DFT results

HSE06+SOC run on BaZnP2O7 [P-1], holes (remark: The holes are so heavy that they may hop rather than move in bands, which the calculation assumes) finished: maximum PF/τ at 300 K = 5.5 ×10¹⁰ W/(m K² s), maximum PF/τ at 600 K = 7.1 ×10¹⁰ W/(m K² s), maximum PF/τ at 900 K = 9.3 ×10¹⁰ W/(m K² s)
r2SCAN run on Ti5IrZn4 [#123] finished: main component Vzz of the EFG tensor at Ir = -16.8 ×10²¹ V/m², Ir quadrupolar asymmetry parameter ηQ = 0.00, Ir NQCC (absolute value) = 331 MHz, highest Ir NQR frequency = 166 MHz
r2SCAN+SOC run on Ni5Al [#12] finished: magnetic anisotropy energy density = 0.41 MJ/m³, magnetocrystalline anisotropy energy = 0.033 meV per magnetic atom, anisotropy field = 2.5 T, hardness parameter κ = 1.76, upper bound on (BH)_max = 33 kJ/m³
r2SCAN+SOC run on Fe [#63] finished: magnetic anisotropy energy density = 0.43 MJ/m³, magnetocrystalline anisotropy energy = 0.032 meV per magnetic atom, anisotropy field = 0.40 T, hardness parameter κ = 0.27, upper bound on (BH)_max = 727 kJ/m³; vs experiment: Fe (bcc, Im-3m): magnetic anisotropy constant = 0.048 MJ/m³ (300 K)
r2SCAN run on KSbB2O6 [#9], temperature: 300 K finished: frequency at which the normalised accumulated lattice thermal conductivity reaches 90% = 187 cm-1
r2SCAN run on Ta4Ir2N [Fd-3m] finished: main component Vzz of the EFG tensor at Ir = 11.7 ×10²¹ V/m², Ir quadrupolar asymmetry parameter ηQ = 0.00, Ir NQCC (absolute value) = 230 MHz, highest Ir NQR frequency = 115 MHz
r2SCAN run on Mg3ZrIr4 [#229] finished: main component Vzz of the EFG tensor at Ir = 11.4 ×10²¹ V/m²
r2SCAN+rVV10 run on Fd-3m ZnGa2O4(100) on I-42d CdSnAs2(100) finished: work of separation = 0.83 J m⁻²
r2SCAN run on Y4C2Sb [#63] finished: intraband plasma frequency = 0.75 eV, rms band velocity at the Fermi level = 2.72 ×10⁵ m/s, ρ·λ = 306 ×10⁻¹⁶ Ω m², minimum plasma frequency = 0.32 eV, largest principal plasma frequency = 1.17 eV, figure of merit ρλ along the optimal transport axis = 144 ×10⁻¹⁶ Ω m²
r2SCAN+rVV10 run on Ba3CuAu [#12] finished: main component Vzz of the EFG tensor at Au = -6.99 ×10²¹ V/m², Au quadrupolar asymmetry parameter ηQ = 0.67
r2SCAN+SOC run on Fe2Pd6B [#225] finished: iron orbital moment m_orb for S ∥ c = 0.069 Bohr magnetons, palladium orbital moment m_orb for S ∥ c = 0.020 Bohr magnetons, Fe orbital magnetic moment (spin quantization axis along a) = 0.049 Bohr magnetons
r2SCAN+SOC run on CoRh6Pt [#123] finished: magnetic anisotropy energy density = -0.18 MJ/m³, magnetocrystalline anisotropy energy = -0.12 meV per magnetic atom
HSE06 run on Bi2TeS2 [#160], sulfur on the bismuth site (S(Bi)), position 3a, x/a = 0, y/b = 0, z/c = 0 finished: (+/−) transition level above the valence band = 0.67 eV, (+/−) transition level below the conduction band = 0.49 eV
HSE06+SOC run on 4H-Ge [#194], p-type transport finished: maximum PF/τ at 300 K = 3.5 ×10¹⁰ W/(m K² s), maximum PF/τ at 600 K = 12 ×10¹⁰ W/(m K² s), maximum PF/τ at 900 K = 25 ×10¹⁰ W/(m K² s)
r2SCAN+SOC run on Fe2Pt8Zn [#12] finished: Fe orbital moment for magnetization along the b axis = 0.059 Bohr magnetons, mL(Fe) with the spin axis along [−0.02 0 1] = 0.070 Bohr magnetons
r2SCAN+SOC run on CrFeRh [#187] finished: magnetic anisotropy energy density = -0.81 MJ/m³, magnetocrystalline anisotropy energy = -0.099 meV per magnetic atom
r2SCAN+rVV10 with HSE06 band edges run on In(101) on LiTaO3(11−20) (lithium niobate structure) finished: φBn = 1.00 eV
r2SCAN run on AlNbO4 [#109], temperature: 300 K finished: lattice thermal conductivity κL in the a direction = 4.3 W/m-K, lattice thermal conductivity along the b axis = 4.3 W/m-K, LTC along the c-axis = 3.2 W/m-K; vs experiment: AlNbO4 (C2/m): thermal conductivity = 2 W/(m K) (polycrystal, 90.6% dense, 298 K, laser flash with DSC heat capacity)
r2SCAN+SOC run on C28H20Fe2N4O20Sr [#2] finished: mL(Fe) with the spin axis along [1 −0.42 −0.61] = 0.016 Bohr magnetons, mL(Fe) with the spin axis along [−0.14 1 −0.73] = 0.016 Bohr magnetons
r2SCAN run on Mg2HgS3 [#43] finished: main component Vzz of the EFG tensor at Hg = 1.50 ×10²¹ V/m², Hg quadrupolar asymmetry parameter ηQ = 0.44, Hg NQCC (absolute value) = 14.0 MHz, highest Hg NQR frequency = 7.24 MHz
r2SCAN run on Ti3MoZn [#63] finished: electron count per formula unit in the interstitial region = 0.13
r2SCAN+SOC run on Ti2CrPd9 [P4/mmm] finished: chromium orbital moment m_orb for S ∥ c = -0.016 Bohr magnetons, Cr orbital magnetic moment (spin quantization axis along a) = -0.006 Bohr magnetons
r2SCAN+SOC run on Y2Co3Ga5 [#72] finished: magnetic anisotropy energy density = 0.42 MJ/m³, magnetocrystalline anisotropy energy = 0.14 meV per magnetic atom
r2SCAN run on YAuGa [#194], 197Au Mössbauer spectrum finished: ΔEQ(Au) = 3.54 mm/s, main component Vzz of the EFG tensor at Au = 33.4 ×10²¹ V/m², Au quadrupolar asymmetry parameter ηQ = 0.00